DFT results

Task: estimate the MS0 result for BeSiTe<sub>4</sub>Tl<sub>2</sub> (space group I-42m).
Answer: effective mass of electrons 0.39 mₑ

Task: estimate the LDA result for the trigonal CrI6LiRb2 (10-10) surface (space group P-3m1) (6.8 Å thick film).
Answer: magnetic moment per atom 0.30 μB/atom

Task: estimate the r2SCAN result for CeKSe<sub>4</sub> (space group P4/nbm).
Answer: maximum local spin moment 0.888 μ_B

Task: estimate the optB88-vdW result for a neutral Zr vacancy (14-fold site) in Ga<sub>2</sub>NiZr<sub>6</sub> (space group P-62m) (27-atom cell, from the pure elements) (remark: doubtful: it includes the strain energy of another functional's geometry).
Answer: E<sub>form</sub> 2.62 eV

Q: What does LDA give for a (001) film of Ag4Cu (about 11 Å thick ({103} on the underlying tetragonal axes), with Au for the outermost Ag)?
A: The DOS within ~0.2 eV of E<sub>F</sub> is 0.291 states/eV per atom.

Q: What does r2SCAN give for the (010) surface of PbCdOCl2 (space group P21/c) (12.1 Å film)?
A: The E<sub>vac</sub> − E<sub>CBM</sub> is 3.36 eV.

Q: What does r2SCAN+rVV10 give for a Cr atom occupying an Al lattice site in AlCTi<sub>3</sub> (space group R-3m) (1 in 7)?
A: The DOS within ~0.4 eV of E<sub>F</sub> is 0.586 states/eV per atom.

Task: estimate the r2SCAN result for As<sub>2</sub>Ga<sub>5</sub>PSb<sub>2</sub>(010) (space group Cm) (6.1 Å film).
Answer: surface energy per unit area 0.68 J/m2

Q: What does r2SCAN give for Au<sub>2</sub>CaSrZn<sub>2</sub>(11-20) (space group P-3m1) (6.8 Å film)?
A: The average nearest-neighbour interatomic distance is 2.758 Å, the film thickness (nucleus to nucleus) is 4.730 Å and the minimum atomic pair distance r<sub>min</sub> is 2.557 Å.

Q: What does MACE-MPA-0 (machine-learned potential) give for Pd<sub>2</sub>Sc<sub>2</sub>Sn(0001) (space group R-3m) (14.7 Å film)?
A: The surface energy per unit area is 1.08 J/m2.

Task: estimate the r2SCAN result for neutral Li at an interstitial site in silver bismuth tungstate (space group I-4) (24-atom cell).
Answer: maximum displacement of a host atom from its unrelaxed position 0.337 Å

Task: estimate the r2SCAN result for Ir<sub>2</sub>O<sub>9</sub>PW<sub>2</sub> (space group P1) (close pair).
Answer: DOS within ~0.4 eV of E<sub>F</sub> 0.240 states/eV per atom

Q: What does LDA give for B<sub>2</sub>CaPt<sub>8</sub>Sr (space group P6/mmm)?
A: The DOS within ~0.4 eV of E<sub>F</sub> is 0.505 states/eV per atom.

As measured, MgO2 (Pa-3) has an optical gap of 4.41 eV (nanostructure, UV-Vis absorption).
Task: estimate the HSE06 result for In substituting for Mg in MgO2 (space group Pa-3) (6.25% In).
Answer: computed maximum gap around the Fermi energy 3.799 eV, computed E<sub>LUMO</sub> − E<sub>HOMO</sub> 3.799 eV, total spin magnetic moment of the cell 1 μ_B and maximum local spin moment 0.428 μ_B

Q: What does r2SCAN give for Na2PtTe2 (space group Cmc21)?
A: The a-axis lattice constant is 3.939 Å, the b-axis lattice constant is 11.50 Å, the cell length c is 12.13 Å, the density is 5.998 g/cc, the average nearest-neighbour interatomic distance is 2.840 Å and the minimum atomic pair distance r<sub>min</sub> is 2.649 Å.

Task: estimate the PBEsol result for manganese titanate (space group Pnma) (remark: not the ground state).
Answer: magnetic moment per atom 1.00 μB/atom